DFT results

Experiment gives YC2 (I4/mmm) a formation enthalpy of -90.9 kJ/mol (give or take 0.059, at 298 K, by Knudsen effusion mass spectrometry). With MACE-MPA-0 (machine-learned potential), we obtain for tetragonal YC2 (space group I4/mmm) a ΔHf of -0.29 eV atom⁻¹.

When La2O3 (C-form, Ia-3) is measured, the optical gap is 5.6 eV (film, onset of strong absorption, UV absorption edge). With DFT-HSE06, we obtain for a hexagonal La2O3(10-11) slab (8.9 Å thick film) a calculated minimum vertical band gap of 2.128 eV.

With rSCAN, we obtain for Ca1 Cu1 Na2 S4 Y1 (space group P-42m) (remark: doubtful: it includes the strain energy of another functional's geometry) an enthalpy of mixing ΔH_mix from the P-43m end members Na3CaYS4 and Cu3CaYS4 of -22.14 meV atom⁻¹.

Calculations on substitutional Ti on the In site (TiIn) in Al1 Ga1 In1 Sb3 (space group P2) (1 out of 4) with DFT-HSE06 yield a calculated largest gap near EF of 1.095 eV, a calculated energy gap between occupied and unoccupied states of 1.095 eV, a total spin moment per cell of 1 Bohr magnetons and a largest on-site spin moment of 0.929 Bohr magnetons.

Calculations on a Mn1 Se4 Si1 Tl2(100) slab (space group I-42m) (11.9 Å thick film) with DFT-HSE06 (remark: not the ground state) yield an ionisation energy of 6.03 eV.

With B3PW91, we obtain for Hg1 Mg2 S1 Se1 Te1 (space group Cm) a calculated band gap of 1.39 eV.

With DFT-HSE06, we obtain for the (100) surface of CaPt2Ga2 (space group I4/mmm) (4.1 Å film) a calculated band gap of 0.00 eV.

With SevenNet-l3i5 (machine-learned potential), we obtain for a F4 Li1 Mn1(010) slab (space group P21/c) (7.0 Å thick film) a surface energy σ of 0.32 J/m2.

With BLYP, we obtain for substitutional Zn on the Al site (ZnAl) (4-fold site) in Al4 Ca1 Pt1 (space group P21/m) (1 out of 16) a N(E) within ~0.4 eV of EF of 0.338 states/eV per atom.

With DFT-PBEsol, we obtain for an In6 Mg1 Sn2(11-20) slab (space group P-3m1) (5.2 Å thick film) a surface energy σ of 0.45 J/m2.

Calculations on Se3 Ta1 Te1 (space group Ama2) with DFT-r2SCAN yield a theoretical density of 7.305 g/cm^3, an average nearest-neighbour interatomic distance of 2.675 Å, an a-axis lattice constant of 6.543 Å, a unit cell dimension b of 8.568 Å, a unit-cell parameter c of 8.848 Å and a Te–neighbour distance averaged over the 5 closest atoms of 2.932 Å.

With r2SCAN+rVV10, we obtain for an In2 Ni2 Sr1(001) slab (space group C2/m) (9.6 Å thick film) (remark: doubtful) a N(E) within ~0.2 eV of EF of 0.736 states/eV per atom.

Calculations on P2 S6 Th1 (space group P42/m) with DFT-r2SCAN yield a calculated largest gap near EF of 2.931 eV and a calculated energy gap between occupied and unoccupied states of 2.931 eV.

Calculations on an orthorhombic CaFeO3(100) slab (5.3 Å thick film) with DFT-PBEsol yield a surface energy σ of 0.96 J/m2.

Calculations on Ag1 Al1 Ba1 Sn2 (space group C2) with DFT-r2SCAN yield a calculated band gap of 0.00 eV.

Calculations on a F6 Ta1 Tl1(001) slab (space group Fm-3m) (9.4 Å thick film) with DFT-HSE06 yield an ionisation energy of 9.39 eV.